## Ag1 Al1 Se2 (space group Amm2, No. 38)
r²SCAN results
formation energy: -0.6 eV per atom

## Ge1 Mg2 Sn1 Sr1 (space group I4mm, No. 107)
optB88-vdW results
remark: doubtful: it includes the strain energy of another functional's geometry
formation energy: -0.5 eV per atom

## Cs4Pd2Te3Se (space group C2/m), Cm order with 0% unlike pairs
r2SCAN+rVV10 results
formation energy: -1.0 eV per atom

## Bi1 Cu1 O2 (space group R-3m, No. 166)
HSE results
formation energy: -0.8 eV per atom

## Al3 Hf2 Zn3 (space group Pmmm, No. 47)
HSE results
remark: doubtful: it includes the strain energy of another functional's geometry
formation energy: -0.4 eV per atom
lab value: Al3 Hf2 Zn3 (alloy, Pm-3m): formation enthalpy -360.8 kJ/mol (300 K, direct drop calorimetry)

## Ta3 Ti2 W3 (space group Immm, No. 71)
r2SCAN+rVV10 results
remark: doubtful: it includes the strain energy of another functional's geometry
formation energy: 0.0 eV per atom

## Cs1 Na2 P1 (space group Pmmn, No. 59)
GGA-PBEsol results
formation energy: -0.3 eV per atom

## Lu1 Rh2 Sc1 Te2 (space group P-4m2, No. 115)
GGA-PBEsol results
formation energy: -1.1 eV per atom

## Ba3 Mo1 O6 (space group C2/m, No. 12)
r2SCAN+rVV10 results
remark: doubtful: it includes the strain energy of another functional's geometry
formation energy: -2.9 eV per atom

## Co1 Ni1 Pt2 (space group Pmm2, No. 25)
GGA-PBEsol results
formation energy: -0.1 eV per atom

## SrPb2SnTe3S (space group Pm)
GGA-PBEsol results
formation energy: -0.7 eV per atom

## MgY2Ni9 (space group R3m)
SevenNet-0 (machine-learned potential) results
formation energy: -0.4 eV per atom

## Co7 Ni1 (space group Fm-3m, No. 225)
BEEF-vdW results
formation energy: 0.0 eV per atom

## Al1 La1 Pd1 (space group P-6m2, No. 187)
HSE results
remark: doubtful: it includes the strain energy of another functional's geometry
formation energy: -0.8 eV per atom

## Sc4HfCd5 (space group P4/mmm)
r²SCAN results
formation energy: -0.3 eV per atom

## Pd2Ge3 (space group P63/mmc)
HSE results
formation energy: -0.3 eV per atom

## O2 Se1 (space group P1, No. 1)
PBEsol+D3(BJ) results
remark: doubtful: it includes the strain energy of another functional's geometry
formation energy: -0.7 eV per atom
lab value: O2 Se1 (tetragonal, P42/mbc): formation enthalpy -225.4 kJ/mol (298.15 K)

## Mg3La3RuPd2 (space group P-62m)
HSE results
remark: doubtful: it includes the strain energy of another functional's geometry
formation energy: -0.6 eV per atom

## Bi8TeSe3P2 (space group Pm)
mBEEF results
remark: doubtful: it includes the strain energy of another functional's geometry
formation energy: 0.0 eV per atom

## KLaSn2O6 (space group I-42m)
r2SCAN+rVV10 results
remark: doubtful: it includes the strain energy of another functional's geometry
formation energy: -2.5 eV per atom

## zinc-blende TaC
DFT-LDA results
formation energy: -0.1 eV per atom
lab value: TaC (Fm-3m): formation enthalpy -143.6 kJ/mol (298 K)

## Re1 S4 Ti1 (space group P-3m1, No. 164)
DFT-LDA results
remark: doubtful: it includes the strain energy of another functional's geometry
formation energy: -0.9 eV per atom

## ordered Y2S0.5Te2.5 (space group C2/m, No. 12)
GGA-PBEsol results
formation energy: -1.4 eV per atom

## Co1 Ni1 Zr4 (space group I422, No. 97)
PET-OMat-S (machine-learned potential) results
formation energy: -0.3 eV per atom

## Hf3 N7 V4 (space group C2/m, No. 12)
MACE-MPA-0 (machine-learned potential) results
formation energy: -1.3 eV per atom

## Au4 Sn1 Sr1 (space group F-43m, No. 216)
RPA@r2SCAN results
formation energy: -0.4 eV per atom

## Cd2SnGeP4 (space group P1)
PET-OMat-S+D3(BJ) (machine-learned potential) results
formation energy: 0.0 eV per atom

## Hf1 S7 Se3 Sn4 (space group P3m1, No. 156)
DFT-LDA results
remark: doubtful: it includes the strain energy of another functional's geometry
formation energy: -0.7 eV per atom

## Ga2 In3 N2 Sb3 (space group C2, No. 5)
GGA-PBEsol results
formation energy: 0.0 eV per atom

## Cu1 Pt5 (space group Cmmm, No. 65)
GGA-PBEsol results
formation energy: -0.1 eV per atom

## C3 In3 Lu1 (space group P63/mmc, No. 194)
optB86b-vdW results
remark: doubtful: it includes the strain energy of another functional's geometry
formation energy: 0.5 eV per atom

## PbZn5S4Te2 (space group R3)
GGA-PBEsol results
formation energy: -0.6 eV per atom